First-principles data

monoclinic Ca₅N₂SSe [#8] by HSE06 hybrid DFT => calculated smallest direct gap 2.228 eV, hole mass (harmonic mean over directions) 0.692 m_e
hexagonal MoNi₇ [#187] by r2SCAN meta-GGA => elastic constant C33 416.6 GPa, elastic constant C44 66.93 GPa, Poisson's ratio (Hill average) 0.336, longitudinal speed of sound in a polycrystal 6.121 km/s, transverse speed of sound in a polycrystal 3.041 km/s, elastic Debye temperature 456.7 K
tetragonal Ru₃Si₂Zn [#123], at 6 GPa by r2SCAN meta-GGA => volume 12.4 Å³ per atom
trigonal CI₂Y₂ [#164] by SevenNet-l3i5+D3(BJ) (machine-learned potential) => volume 26.3 Å³ per atom
tetragonal Ba₂FeO₆Ta [#123], +1.6% biaxial strain in the (001) plane by HSE12s (remark: not the ground state) => magnetic moment 0.50 μB per atom
tetragonal Ag₂GeMnS₄ [#82], spins up-up-down by r2SCAN meta-GGA => largest spin moment on one atom 4.325 μB, energy relative to the parallel start -4.911 meV per Mn atom
Cu4NiSi2S7 [C2], at 1.5 GPa by PET-OMat-S (machine-learned potential) => volume 17.3 Å³ per atom; vs experiment: Cu4NiSi2S7 (C2) at ambient pressure: volume 17.69 Å³/atom (diffraction)
YSc2GaN4 [Pmmm] by r2SCAN meta-GGA (remark: doubtful) => electron effective mass 0.29 electron masses
trigonal Be₃Mg₃SeTe₅ [#156] by DFT (PBEsol) => elastic Debye temperature 226.5 K
hexagonal Co₃Ni₂Y [#191], spins 120° order by DFT-LDA => density of states within about 0.2 eV of the Fermi level 1.717 states/eV per atom, largest spin moment on one atom 0.013 μB, energy relative to the parallel start 80.81 meV per Co atom
orthorhombic GeSe₂ [#43], +5.4% shear strain between [100] and [010] by r2SCAN meta-GGA => mean distance to the nearest neighbour 2.367 Å, shortest distance from Ge to its first shell of neighbours 2.357 Å, longest distance from Ge to its first shell of neighbours 2.391 Å
tetragonal Hg₂PoTe [#123], +1% uniaxial strain along [110] by r2SCAN meta-GGA => density of states within about 0.2 eV of the Fermi level 0.603 states/eV per atom, mean Fermi velocity 7.470 10⁵ m/s, energy relative to the unstrained cell 0.674 meV/atom, uniaxial stress, positive in tension 0.681 GPa